A neutral missing Hf atom (v_Hf) in BaHfO2S (space group #99) (30-atom supercell, elemental reference states) was studied in SevenNet-l3i5 (machine-learned potential), where its formation energy equals 12.80 eV. Within PBE+D3, a neutral Li vacancy in LiNaAg2O2 (space group C2/c) (24-atom cell, from the pure elements) (remark: doubtful: it includes the strain energy of another functional's geometry) is found to have a formation energy of 4.08 eV. Neutral Al on the Pt site (Al_Pt) in B20 AlPt (space group #198) (32-atom cell, Pt-rich growth conditions) was studied in GGA-PBE (remark: doubtful: it includes the strain energy of another functional's geometry), where its formation energy equals 4.00 eV. A Ni-on-Fe substitution (Ni_Fe) (6-fold site) in Co3Fe3O8 (space group #166) (1 out of 6) was studied in GGA-PBEsol (remark: doubtful), where its unit-cell parameter a equals 5.689 Å, its c-axis lattice parameter equals 13.95 Å, its ⟨d⟩ from the doped site to its 6 NNs equals 1.976 Å and its relative variation of the volume per atom equals 0.249 %. Within PBE+D3, GaAl4P2Sb3 (space group R3m) (remark: doubtful: it includes the strain energy of another functional's geometry) is found to have an E_form of -0.27 eV per atom. Within PBE+D3(BJ), a 2D sheet of S2W (space group #194) (2-layer slab) is found to have a conduction-band effective mass of 0.60 m_0. Measurements on GaAs0.75P0.25 (alloy, F-43m) find a band gap of 1.72 eV (film, photoluminescence). Within GGA-PBE, neutral As on the P site (As_P) in ordered GaAs0.75P0.25 (space group #215) (32-site supercell) is found to have a computed maximum gap around the Fermi energy of 0.455 eV and a computed E_LUMO − E_HOMO of 0.455 eV. Within GGA-PBE, the (11-20) MnSb2Ti surface (space group #164) (film 8.0 angstroms in thickness) is found to have an E_surf of 0.97 J m-2.